DFT results

| Crystal | Space group | Theory | Result | expt. |
|---|---|---|---|---|
| monoclinic manganese tetraboride (MnB4) | P2_1/c, #14 | vdW-DF3-opt2 | isotropic shear modulus 241 GPa; isotropic Young's modulus 561 GPa; isotropic Poisson's ratio 0.164; elastic constant C11 531 GPa; elastic constant C12 91.7 GPa; elastic constant C13 105 GPa | - |
| rhombohedral LiBaB9O15 | R-3c, #167 | r2SCAN+D3 | energy of formation -2.71 eV/atom | - |
| pyrite-type silicon diphosphide | - | r2SCAN0 | volume 15.3 Å³/atom | volume = 15.36 Å³/atom (diffraction) |
| α-phosphorus sesquisulfide | Pnma, #62 | vdW-DF-cx | volume 23.5 Å³/atom | volume = 24.29 Å³/atom (diffraction) |
| monoclinic boron carbide (B4C) | Cm, #8 | DFT (LDA) | longitudinal speed of sound 14.2 km/s; transverse speed of sound 8.81 km/s; Debye temperature 1504 K | B4C (R-3m): transverse speed of sound = 8.9 km/s (polycrystal, ultrasonic), Debye temperature = 1480 K (polycrystal, from elastic constants, ultrasonic pulse-echo overlap); B4C (rhombohedral, R-3m): longitudinal speed of sound = 13780 m/s (300 K, nominally B4C) |
| CsYCdSe3 | Cmcm | DFT (LDA) | energy of formation -1.39 eV/atom | - |
| zircon-type holmium phosphate | - | DFT-r2SCAN | highest phonon at Γ with LO-TO splitting 1185 cm⁻¹ | - |
| orthorhombic antimony selenoiodide (SbSeI) | Pnma, #62 | HSE06+D3 | highest phonon at Γ with LO-TO splitting 231 cm⁻¹ | - |
| calcium metagermanate perovskite | Pnma, #62 | revPBE+D3 | bulk modulus 172 GPa | bulk modulus = 198 GPa (orthorhombic GdFeO3-type perovskite, ceramic, ultrasonic measurement) |
| rock-salt LaN | Fm-3m | HSEsol | lattice constant a 5.254 Å | a = 5.293 Å (rocksalt (NaCl)) |
| tetragonal intermetallic Sc2Co | I4/mcm, #140 | r2SCAN+rVV10 | lattice constant a 6.302 Å; lattice constant c 5.601 Å | a = 6.375, c = 5.616 Å (CuAl2 type) |
| RbSb | P212121 | r2SCAN+D4 | energy of formation -0.54 eV/atom | formation enthalpy = -100 kJ/mol (298.15 K, National Bureau of Standards selected value) |